First-principles data

formula, case, theory, remark, result, observed
"Pca2₁ ZrO2 with 18.8% Y on cation sites, compensated by vacancies on 4.69% of O sites", "zero stress, one Zr26Y6O61 special quasirandom structure (SQS)", HSE06 on r2SCAN+rVV10 geometries, not checked against measurements; the polar phase is strongly distorted; a more distorted form of the stress-free polar phase is lower, calculated band gap (counting any defect levels) 5.03 eV, -
perovskite SrTiO3 with 1 Sc for Ti and 1 interstitial H in 8 formula units, "lowest arrangement found, stress-free, space group P1", HSE06 on r2SCAN+rVV10 geometries, not checked against measurements, calculated band gap 3.47 eV, -
brookite TiO2 with 2 substitutional La_Ti and 1 V_O in 16 formula units, "minimum-energy configuration among those examined, symmetry P1, at zero applied stress", HSE06 on r2SCAN+rVV10 geometries, not checked against measurements; the brookite cell is partly reconstructed; the brookite cell's phonons weren't tested, calculated band gap 4.10 eV, -
rock salt AlN with Zn on 8.33% of the cation sites and Zr on 8.33% of the cation sites, "stress-free, one quasi-random Al40Zn4Zr4N48 cell", HSE06 on r2SCAN+rVV10 geometries, this method missed its lab check, calculated band gap (counting any defect levels) 3.05 eV, -
polar orthorhombic (Pca21) Hf0.5Zr0.5O2 with Sc on 6.25% of the cation sites and compensating vacancies on 1.56% of the O sites, "stress-free, one quasi-random Hf15Zr15Sc2O63 cell, uniform polarization reversal with oxygen crossing the cation planes, through Pbcm", HSE06 on r2SCAN+rVV10 geometries, -, calculated band gap (at the transition state) 4.90 eV, -
Ce-doped polar orthorhombic Hf0.5Zr0.5O2 (Pca2₁) with Ce on 6.25% of cation sites, "(001)-oriented film at +1% epitaxial strain, biaxial, one Hf15Zr15Ce2O64 special quasirandom structure, uniform switching through the Pbcm phase, oxygen ions passing through the cation planes", HSE06 on r2SCAN+rVV10 geometries, -, calculated band gap (at the transition state) 3.85 eV, -
baddeleyite-type TiO2 with 5 Zr for Ti in 8 formula units, "one special quasirandom structure, stress-free, space group P1", HSE06 on r2SCAN+rVV10 geometries, not checked against measurements; the baddeleyite-type cell's phonons weren't tested, calculated band gap 4.62 eV, -
wurtzite AlN with La on 16.7% of the cation sites, "stress-free, one quasi-random Al40La8N48 cell, uniform polarization reversal through the layered hexagonal structure", HSE06 on r2SCAN+rVV10 geometries, -, calculated band gap (at the transition state) 2.87 eV, -
a 6-layer stack of MoS2 in AbA BcB CaC AbA BcB CaC stacking, "sites lettered from the bottom, anions in capitals", HSE06 on r2SCAN+rVV10 geometries, not checked against measurements, calculated band gap 1.37 eV, -
red ZnP2, -, r2SCAN+rVV10//rev-vdW-DF2, on a k-mesh that can miss the band edges, calculated band gap 1.59 eV, "band gap 2.14 eV (300 K, indirect absorption edge)"
the 180° domain wall on (010) in polar orthorhombic (Pca21) ZrO2, "with the tetragonal pattern reversed and the polar layers shifted by half a cell, strained across the polar axis by 0% along a and +1.5% along b", r2SCAN+rVV10, not checked against measurements, "calculated band gap (of a single domain, on the supercell's k-mesh) 4.39 eV; calculated band gap (with the walls, on the supercell's k-mesh) 3.86 eV; VBM shift relative to a single domain 0.34 eV; conduction band edge relative to a single domain's -0.19 eV", -
"polar orthorhombic (Pca21) Hf0.5Zr0.5O2 with Al on 6.25% of the cation sites, Ga on 6.25% of the cation sites and compensating vacancies on 3.12% of the O sites", "stress-free, one quasi-random Hf14Zr14Al2Ga2O62 cell, lowest unconstrained path found for polarization reversal in 32 formula units", HSE06 on r2SCAN+rVV10 geometries, the polar phase is strongly distorted, calculated band gap (at the transition state) 5.16 eV, -